Computed values

r2SCAN+rVV10 predicts that long-period superstructure ε-SnCu3 has a cohesive energy E_coh of 3.96 eV atom⁻¹.
revTPSS gives RbBO2 (space group R-3c) an average volume per atom of 16.8 Å³ per atom. As measured, RbBO2 (R-3c) has a volume of 16.12 Å³/atom (293 K, diffraction).
vdW-DF-cx gives AlPrO3 (space group R-3c) an elastic stiffness coefficient c33 of 408 GPa, an elastic stiffness coefficient c44 of 126 GPa and an elastic stiffness coefficient c66 of 108 GPa.
r2SCAN gives langasite-type TaGa3Sr3Si2O14 an ε_∞ of 3.22.
r2SCAN with independent particles and HSE06's gap gives strontiofluorite (SrF2) (structure from r2SCAN relaxation) an ε_∞ of 2.13. In the lab, it shows an electronic permittivity of 2.07 (on a single crystal).
LDA gives Mn2BaSb2 (space group I4/mmm) an average volume per atom of 23.9 Å³ per atom.
rVV10 gives CsSmCdSe3 (space group Cmcm) an average volume per atom of 32.7 Å³ per atom. As measured, it has a volume of 31.66 Å³/atom (153 K, diffraction).
r2SCAN+D4 predicts that alpha-WSi2 has an orientation-averaged shear modulus G of 213 GPa, an isotropic modulus of elasticity E of 493 GPa, an orientation-averaged Poisson's ratio of 0.158, an elastic stiffness coefficient c11 of 460 GPa, an elastic stiffness coefficient c12 of 124 GPa and an elastic stiffness coefficient c13 of 102 GPa. Measurements on WSi2 (I4/mmm) find a shear modulus of 204 GPa, a Young's modulus of 468 GPa, a Poisson's ratio of 0.14, a C11 of 442.8 GPa, a C12 of 121.7 GPa and a C13 of 81 GPa.
PBEsol gives ordered scheelite-type Mo2FeBi3O12 a ΔH_f of -1.65 eV atom⁻¹.
SCAN predicts that beta-GeS2 (space group P21/c) has a calculated VBM–CBM gap of 2.64 eV. Experimentally, GeS2 (phase not stated) has a band gap of 3.4 eV.
revPBE+D3 gives chalcopyrite ZnGeP2 (space group I-42d) an elastic stiffness coefficient c33 of 131 GPa, an elastic stiffness coefficient c44 of 67.4 GPa and an elastic stiffness coefficient c66 of 66.5 GPa.
BEEF-vdW predicts that HgTe (space group F-43m) has an elastic stiffness coefficient c33 of 37.4 GPa, an elastic stiffness coefficient c44 of 16.3 GPa and an elastic stiffness coefficient c66 of 16.3 GPa. Experiment gives HgTe (F-43m) a C44 of 20.4 GPa (single crystal, 290 K).
r2SCAN+rVV10 predicts that C49 ZrSi2 has an average volume per atom of 16.6 Å³ per atom. When it is measured, the volume is 16.79 Å³/atom (diffraction).
PBE gives CdP4 (space group P21/c) a lattice parameter a of 5.325 angstrom, a length of lattice vector b of 5.207 angstrom, a unit-cell parameter c of 7.713 angstrom and an interaxial angle β of 99.23 deg. Experimentally, it has a = 5.27, b = 5.19, c = 7.66 Å (X-ray diffraction, on the paper's own axes).
BEEF-vdW predicts that α-W2YbKO8 has a ΔH_f of -2.42 eV atom⁻¹.
PBE+D3 gives Pb5S2I6 (space group C2/m) a calculated VBM–CBM gap of 1.76 eV. When it is measured, the optical gap is 2.0 eV (single crystal, 298 K, approximate value, reflectance).